First-principles data

r²SCAN predicts that Ga4PAs3 (space group Amm2) (+3% biaxial strain in the (001) plane) has a volume of 22.8 Å³/atom. CHGNet 0.3.0 (machine-learned potential) predicts that Ge3N8Si2Sn (space group No. 6) (biaxial ε∥ = +1.6%, (001) plane) has a volume of 13.0 Å³/atom. GGA-PBEsol predicts that BiS2Tl (space group No. 166) has a volume of 26.1 Å³/atom. In experiments on it, the volume is 26.59 Å³/atom (295 K, diffraction). GGA-PBE gives Cr3MoO12 (space group No. 99) a volume of 15.2 Å³/atom. PET-MAD-S 1.6 (machine-learned potential) gives Ge2HfTi (space group No. 65) (biaxial ε∥ = +1.5%, (100) plane) a volume of 17.5 Å³/atom. RPBE gives Ta2Se5 (space group C2/m) (remark: doubtful: it relaxed to a cell whose proportions differ from the given one's by over 8%) a volume of 37.7 Å³/atom. MACE-MPA-0 (machine-learned potential) gives CdGa2Li2Sn (space group No. 160) a volume of 21.6 Å³/atom. GGA-PBE gives CsCl-type CoTi (-0.75% [111] uniaxial strain) (remark: doubtful) a volume of 13.1 Å³/atom. MACE-MPA-0 (machine-learned potential) gives NbTi3O8 (space group Pmm2) (+4.5% biaxial strain in the (100) plane) a volume of 19.1 Å³/atom. GGA-PBEsol predicts that BaNb2O6Pb (space group No. 99) has a volume of 13.4 Å³/atom. CHGNet 0.3.0+D3(BJ) (machine-learned potential) predicts that monoclinic Bi2O3 (biaxial ε∥ = -3%, (010) plane) (remark: doubtful: it relaxed to a cell whose proportions differ from the given one's by over 8%) has a volume of 15.7 Å³/atom. Measurements on unstrained Bi2O3 (P21/c) find a volume of 16.47 Å³/atom (diffraction). GGA-PBEsol gives CaGaLi (space group No. 187) (biaxial ε∥ = -0.8%, (0001) plane) a volume of 22.2 Å³/atom. PBE+D3(BJ) gives SbSe5Ta (space group No. 6) (under 2 GPa pressure) a volume of 26.7 Å³/atom. GGA-PBEsol predicts that WSi2 (space group P6/mmm) has a volume of 13.7 Å³/atom. Experiment gives WSi2 (I4/mmm) a volume of 13.48 Å³/atom (diffraction). GGA-PBEsol gives AlInPSb (space group No. 156) a volume of 27.1 Å³/atom. GGA-PBE gives As6Ga3In4P (space group No. 160) a volume of 26.7 Å³/atom. PET-OMAD-S (machine-learned potential) gives VZr2TaSi4 (space group Pmmm) a volume of 15.8 Å³/atom. GGA-PBE gives BaO6PbTi2 (space group No. 25) a volume of 14.0 Å³/atom. PW91 predicts that BiPd (space group No. 194) (+0.8% [1-100] uniaxial strain) has a volume of 23.6 Å³/atom. When unstrained BiPd (P63/mmc) is measured, the volume is 22.04 Å³/atom (diffraction). PET-OMat-S (machine-learned potential) predicts that W5HfSi9 (space group Fmm2) has a volume of 14.4 Å³/atom. rigid-ion Morse (force field) gives GeO8Si3 (space group No. 65) (-0.75% [010] uniaxial strain) a volume of 8.6 Å³/atom. AM05 gives NiRb2Te2 (space group No. 71) (-1% [010] uniaxial strain) a volume of 33.4 Å³/atom. GGA-PBE gives Ba2O6TaTi (space group No. 123) (biaxial ε∥ = -3%, (110) plane) a volume of 13.2 Å³/atom. GGA-PBE gives MgO2Zn (space group No. 6) (biaxial ε∥ = -0.75%, (001) plane) a volume of 12.2 Å³/atom.